Calculated properties

| crystal | space group | case | method | remark | result | observed |
|---|---|---|---|---|---|---|
| monoclinic Cl₆InK₄Tl | C2/m, #12 | (010) biaxial strain, ε = +1.5% | PET-OMAD-S (machine-learned potential) | - | cell volume per atom 31.2 Å3/atom | - |
| tetragonal CaO₃Ti | I4/m, #87 | - | DFT-PBEsol | - | me* 2.54 m_0 | - |
| Ba2SiO2S2 | P21/m | - | DFT-PBEsol | - | me* 0.67 m_0 | - |
| hexagonal Bi₂Cs₄KRb | P6̄2m, #189 | - | DFT-HSE06 | - | theoretical smallest direct gap 0.505 eV | - |
| tetragonal As₂PbPd₇ | I4/mmm, #139 | - | PET-OMat-S (machine-learned potential) | - | cell volume per atom 17.3 Å3/atom | - |
| VMnIrRh | Pmmm | +1.5% biaxial strain in the (001) plane | PBEsol+DMFT | - | largest local d moment surviving at long times in the paramagnet 1.960 μB; highest instantaneous on-site magnetic moment of the d electrons 2.717 μB; quasiparticle mass enhancement 3.274 | - |
| orthorhombic FeHf₂KO₆ | Amm2, #38 | - | WC | not the ground state | largest single-site spin moment (m_max) 3.978 μB | - |
| tetragonal GdNiSb₂ | P4/nmm, #129 | - | DFT-PBEsol | - | cell volume per atom 21.7 Å3/atom | - |
| monoclinic AgGe₂Pd₈ | C2/m, #12 | - | MACE-MPA-0 (machine-learned potential) | without LO-TO splitting | ω_max(Γ) 225 1/cm | - |
| Nb11Ru | Immm | +3% uniaxial strain along [010], other dimensions held | DFT-r2SCAN | - | electronic DOS in a window of about ±0.4 eV centered on the Fermi energy 1.111 states/eV per atom; ΔE vs. the undeformed cell 12.72 meV atom⁻¹; tension-positive uniaxial stress 7.904 GPa | - |
| rhombohedral B₂S₄Sr | R3̄, #148 | (0001) biaxial strain, ε = +2% | WC | - | theoretical smallest direct gap 2.947 eV | - |
| Ba4As2S | Fd-3m | - | DFT-PBEsol | - | cell volume per atom 42.4 Å3/atom | - |
| tetragonal CrNi₉Rh₂ | P4/mmm, #123 | - | DFT (LDA) | doubtful | softest optical mode frequency at q = 0 (negative if unstable) 111.6 1/cm | - |
| monoclinic Al₅Co₆Ga₃ | Pm, #6 | Pm configuration, 42% heteroatomic pairs | r2SCAN+rVV10 | doubtful: it includes the strain energy of another functional's geometry | formation energy per atom -0.33 eV per atom | - |
| FePd5 | Cmmm | - | DFT-PBEsol | - | cell volume per atom 14.2 Å3/atom | - |
| rhombohedral AgIrO₆Pt₂ | R3, #146 | - | SevenNet-0 (machine-learned potential) | - | softest optical mode frequency at q = 0 (negative if unstable) 52.48 1/cm | - |
| BaMgAg2As2O8 | P-3 | on the lattice of BaMgAg2V2O8 | TM | doubtful | directionally averaged hole effective mass (harmonic mean) 1.992 m_0 | - |
| rhombohedral FeMg₂O₆Ru | R3, #146 | R3 configuration, 77% heteroatomic pairs | DFT-PBEsol | doubtful | net magnetization 0.20 μB/atom | - |
| tetragonal BiSbU | P4/nmm, #129 | +3.6% biaxial (001) strain at constant perpendicular cell length | HISS | - | electronic DOS in a window of about ±0.4 eV centered on the Fermi energy 0.318 states/eV per atom; largest single-site spin moment (m_max) 2.085 μB | - |
| monoclinic CCl₃F₃Si | C2/m, #12 | external pressure of 1.5 GPa | HSE06+D3 | - | theoretical VBM–CBM gap 7.81 eV | - |
| L12 Ir₃Ti | - | external pressure of 2 GPa | DFT-r2SCAN | - | cell volume per atom 14.2 Å3/atom | Ir3Ti (Pm-3m) at ambient pressure: volume = 14.36 Å³/atom (diffraction) |
| Pb5SnZnSe7 | R3m | -1% uniaxial strain along [0001] | DFT-PBEsol | - | cell volume per atom 26.5 Å3/atom | - |
| monoclinic PdRb₂SSe | C2/m, #12 | C2/m configuration, 100% heteroatomic pairs | DFT-r2SCAN | - | energy per atom referenced to the Imm2 atomic arrangement 0.780 meV atom⁻¹ | - |
| monoclinic Nb₃Ta₈ | C2/m, #12 | (001) biaxial strain, ε = -2% | DFT-r2SCAN | - | longest center-to-vertex distance in the Nb coordination polyhedron 2.913 angstrom; lattice strain Δd/d0 of the (001) planes 2.354 % | - |